Crystal & Symmetry & Case & measured & Method & Mean atomic volume [Å³ per atom] \\
\hline
tetragonal Li$_2$ZnSnS$_4$ & #121 & +1.5% axial strain in the [100] direction & - & DFT-r2SCAN & 21 \\
cubic Ta$_2$MoGa & #225 & - & - & DFT-PBEsol & 16 \\
hexagonal titanium disulphide (TiS$_2$) & #194 & -1% axial strain in the [0001] direction & unstrained TiS2 (C2/m): volume 39.12 Å³/atom (diffraction) & DFT (LDA) & 18 \\
tetragonal Rb$_3$NbO$_8$ & #121 & -0.5% (100) biaxial strain & - & MACE-MPA-0 (machine-learned potential) & 18 \\
tetragonal ordered HgS$_{0.75}$Te$_{0.25}$ & #121 & Fmm2-ordered & - & SevenNet-l3i5 (machine-learned potential) & 29 \\
tetragonal ordered Sn$_{0.5}$Si$_{0.5}$C & #115 & +0.5% (100) biaxial strain & - & DFT-PBEsol & 13 \\
Be12Pt & I4/mmm & - & - & PW91 & 8 \\
tetragonal AgAl$_3$ & #123 & - & - & DFT-r2SCAN & 16 \\